Simulation summary

Within revPBE, half-Heusler SnNiHf is found to have a cell volume per atom of 19.5 Å³/atom. In the lab, it shows a volume of 18.77 Å³/atom (diffraction).
Within BLYP, B2 MgY is found to have a cell volume per atom of 28.0 Å³/atom. Experiment gives it a volume of 27.37 Å³/atom (diffraction).
hcp Er was studied in PBE+D3, where its cell volume per atom equals 29.6 Å³/atom. When it is measured, the volume is 30.50 Å³/atom (43 K, diffraction).
Within rVV10, Sc5Si3 (P63/mcm) is found to have a cell volume per atom of 19.7 Å³/atom.
Within r2SCAN+D3, γ-WO3 (remark: D3 may have made this false) is found to have a cell volume per atom of 13.1 Å³/atom. As measured, it has a volume of 13.24 Å³/atom (diffraction).
Within PBE0, Ta2NiO6 (P42/mnm) is found to have a cell volume per atom of 11.3 Å³/atom. In the lab, it shows a volume of 11.33 Å³/atom (diffraction).
Within r2SCANh, EuF2 (Fm-3m) is found to have a cell volume per atom of 16.4 Å³/atom. In the lab, it shows a volume of 16.23 Å³/atom (diffraction).
CrF3 (R-3c) was studied in BLYP, where its cell volume per atom equals 13.2 Å³/atom.
Within PBE+U, CuV2S4 (Fd-3m) is found to have a cell volume per atom of 17.9 Å³/atom.
MnP-type NiSi (Pnma) was studied in LAK, where its cell volume per atom equals 12.2 Å³/atom. As measured, it has a volume of 12.10 Å³/atom (diffraction).
hexagonal GaPtMn was studied in optB86b-vdW, where its cell volume per atom equals 14.7 Å³/atom. Experimentally, GaPtMn (P63/mmc) has a volume of 15.08 Å³/atom (diffraction).
Within LAK, TbB4 (P4/mbm) is found to have a cell volume per atom of 10.3 Å³/atom. In the lab, it shows a volume of 10.25 Å³/atom (diffraction).
VMgLiO4 (Cmcm) was studied in PBE+D3, where its cell volume per atom equals 10.7 Å³/atom. As measured, it has a volume of 10.80 Å³/atom (293 K, diffraction).
jadarite LiNaHSiB3O8 was studied in r²SCAN, where its cell volume per atom equals 9.8 Å³/atom. In experiments on it, the volume is 9.90 Å³/atom (298 K, diffraction).
Ru3Sn7 (Im-3m) was studied in rVV10, where its cell volume per atom equals 21.9 Å³/atom. Experimentally, it has a volume of 20.46 Å³/atom (293 K, diffraction).
Zn4Si2O7(OH)2·H2O (Imm2) was studied in optB88-vdW, where its cell volume per atom equals 11.7 Å³/atom. In experiments on it, the volume is 11.46 Å³/atom (70 K, diffraction).